Simulation summary

According to GGA-PBEsol, tetragonal Li2MgSnTe4 in I-4, No. 82 has a reciprocal of the direction-averaged inverse hole effective mass of 0.391 m₀.
According to HSEsol+SOC, hexagonal TaNbPd6 in P-6m2, No. 187 ((11-20) plane strained biaxially by -2%) has a calculated VBM–CBM gap of 0.00 eV.
According to WC, Heusler TiCo2Al in Fm-3m, No. 225 (+3% strain along the [001] axis, no transverse cell relaxation) has a density of states N(E) averaged over approximately EF ± 0.2 eV of 0.480 states/eV per atom, an average vF of 2.886 10⁵ m/s, a spin polarization near EF of 66.67 % and a maximum spin magnetic moment on a single atom of 0.593 Bohr magnetons. In experiments on unstrained TiCo2Al (Fm-3m), the ordered moment is 0.35 μB (for Co).
At the PBEsol+DMFT level, 1T-NbSe2 in P-3m1, No. 164 (+2.4% strain along the [1-100] axis, no transverse cell relaxation) shows a calculated VBM–CBM gap of 0.00 eV. Experiment gives unstrained NbSe2 (trigonal prismatic polymorph) a band gap of 0 eV (a metal, no gap).